Calculations on cubic ThUTc4 (F-43m, No. 216) with r2SCAN yield a calculated band gap of 0.00 eV.
Calculations on tetragonal MnAl2Sn (P42/mnm, No. 136) (nonmagnetic calculation) with r2SCAN yield a volume per atom of 17.6 A^3/atom.
Calculations on tetragonal CaYCo2N2 (P-4m2, No. 115) (double counting: fixed, bands: pbesol, kelvin: 600) with PBEsol+DMFT at 600 K with a fixed double counting, paramagnetic yield a paramagnetic DMFT band gap of 0.0 eV, a DFT+DMFT mass enhancement factor of 2.91, a DMFT electronic specific heat coefficient per formula unit of 55.0 mJ/(mol K²), a DMFT long-time local moment along one axis in the paramagnetic state, maximum over sites of 1.02 Bohr magnetons and a largest instantaneous local magnetic moment along one axis from DMFT of 1.64 Bohr magnetons.
Calculations on rhombohedral MgW2N4 (R-3m, No. 166) with r2SCAN yield an elastic shear modulus of 225 GPa and an E of 543 GPa.
With r2SCAN, we obtain for Na9Li4Fe3Zr3Ti5O27 (P1) an elastic shear modulus of 56 GPa and an E of 142 GPa.
Calculations on orthorhombic BiCo2GaO5 (Pbca, No. 61) with r2SCAN+U+rVV10 yield a maximum on-site magnetic moment of 2.46 Bohr magnetons, a magnetisation μ_0M of 0.00 T and an energy of the lowest non-ferromagnetic order relative to the ferromagnetic state of -46 meV per magnetic atom.
With r2SCAN+U, we obtain for tetragonal FePO4 (I41md, No. 109) a maximum on-site magnetic moment of 3.95 Bohr magnetons, a magnetisation μ_0M of 0.00 T and an energy of the lowest non-ferromagnetic order relative to the ferromagnetic state of -68.9 meV per magnetic atom. As measured, FePO4 (Pnma) has an ordered moment of 4.15 μB (for Fe, at 2 K, by neutron diffraction, on a powder).
Calculations on tetragonal BaMn2BiAs (I4mm, No. 107) with r2SCAN yield a maximum on-site magnetic moment of 4.04 Bohr magnetons, a magnetisation μ_0M of 0.00 T and an energy of the lowest non-ferromagnetic order relative to the ferromagnetic state of -327 meV per magnetic atom.
Calculations on tetragonal Cr2CoNi2Be20Al5 (I-4m2, No. 119) with r2SCAN yield a bulk modulus K of 142 GPa.
Calculations on monoclinic CoFe3V2O10 (C2, No. 5) with r2SCAN+U yield a bulk modulus K of 130 GPa.
With r2SCAN, we obtain for tetragonal W4Tc (I4/mmm, No. 139) a theoretical density of 17.72 g/cm3, an E_coh of 7.58 eV/atom and a N(E_F) of 0.755 per eV per atom.
With r2SCAN+U+rVV10, we obtain for orthorhombic Ta2VO7 (Pnma, No. 62) a theoretical density of 7.78 g/cm3 and a formation energy with respect to competing phases of 39 meV per atom.
With HSE06, we obtain for monoclinic Y11Sb5O28 (Pm, No. 6) a calculated E_gap with SO coupling of 3.71 eV.
With r2SCAN, we obtain for tetragonal Ba8MgCr2TiRu4O24 (P4/mmm, No. 123) a calculated band gap of 0.62 eV.
Calculations on monoclinic Ti3Ag2Ge3 (C2/m, No. 12) with r2SCAN yield a net spin moment of 0.00 μB per atom.
Calculations on BaSrGa2Se5 (C2/c) with r2SCAN yield a volume per atom of 28.7 A^3/atom.
With r2SCAN, we obtain for monoclinic NaRuSiO5 (C2/c, No. 15) a bulk modulus K of 115 GPa.
Calculations on Ba2SiAs4 (I-42d) with r2SCAN+rVV10 yield an elastic shear modulus of 27 GPa and an E of 67 GPa.
With r2SCAN+U, we obtain for orthorhombic NiO (Cmcm, No. 63) a theoretical density of 5.83 g/cm3. In experiments on NiO (bunsenite, Fm-3m), the density is 6.809 g/cm³ (X-ray density).
With r2SCAN, we obtain for tetragonal CsHgF2 (P4/nmm, No. 129) a volume per atom of 24.4 A^3/atom.
Calculations on tetragonal Fe4Pt3Ga (1 0 0) (I4/mmm, No. 139) with r2SCAN yield a surface energy per unit area of 2.07 J m-2.
Calculations on YCoTiI7 (P2/c) with r2SCAN+U+rVV10 (remark: the magnetic order is undecided) yield a net spin moment of 0.07 μB per atom.
Calculations on hexagonal MoS (P63/m, No. 176) with r2SCAN+rVV10 yield a net spin moment of 0.00 μB per atom.
Calculations on tetragonal GdY3RuI5 (P42/nnm, No. 134) with r2SCAN yield a bulk modulus K of 22 GPa.